Computed values

Calculations on GeSbTe$_{3}$ (R3m, #160) with r²SCAN+D4 yield a shear modulus of 11 GPa and an elastic modulus of 28 GPa.
With r2SCAN, we obtain for Cs$_{2}$VSe$_{3}$ (Cmcm, #63) (remark: the magnetic order is undecided) a net magnetic moment μ of 0.17 Bohr magnetons per atom.
Calculations on In4O6F (P-43m) with r²SCAN+rVV10 yield a site magnetic moment (max.) of 0.19 μ_B, a magnetic polarization J of 0.08 T, a modulus of the electron spin polarization P(E$_{F}$) of 99 % and a magnetic energy difference ΔE = E$_{other}$ − E$_{FM}$ (lowest-energy other order) of 9 meV per magnetic atom.
With HSE06, we obtain for ZnP$_{2}$N$_{4}$ (I$\bar{4}$, #82) (temperature: 300) a lattice part of the thermal conductivity parallel to c at 300 K (Boltzmann transport theory, HSE06 hybrid DFT) of 39.31 W m⁻¹ K⁻¹.
With r2SCAN, we obtain for α-quartz SiO2 (P3221) a maximum zone-center phonon frequency without the nonanalytic correction of 1164 cm⁻¹, a fraction of the full-spectrum IR intensity in the strongest line between 770 and 1250 cm⁻¹ of 47 %, an IR intensity of the strongest mode between 770 and 1250 cm⁻¹ of 1153 km/mol per formula unit, a total IR intensity per unit volume between 770 and 1250 cm⁻¹ of 51.02 km/mol per Å³ and a frequency of the strongest IR mode between 770 and 1250 cm⁻¹ of 1072 cm⁻¹. In the lab, it shows a highest zone-centre phonon of 1157 cm⁻¹ (1.5 K, infrared reflectivity fit).
With r2SCAN, we obtain for pyrite-type SnO$_{2}$ a volumetric mass density of 7.54 g/cm^3, an energy relative to competing phases of 99 meV/atom and a cohesive energy of 4.75 eV atom⁻¹. Experimentally, SnO2 (P42/mnm) has a density of 7 g/cm³ (288 to 298 K) and a cohesive energy of 1381.1 kJ/mol (atomisation enthalpy at 298 K).
Calculations on NiV(PO$_{4}$)$_{2}$ (P2$_{1}$/m, #11) with r²SCAN+U yield a net magnetic moment μ of 0.00 Bohr magnetons per atom.
With r2SCAN, we obtain for LuMoC$_{2}$ (P6$_{3}$/mmc, #194) an enthalpy of formation of -0.35 eV atom⁻¹.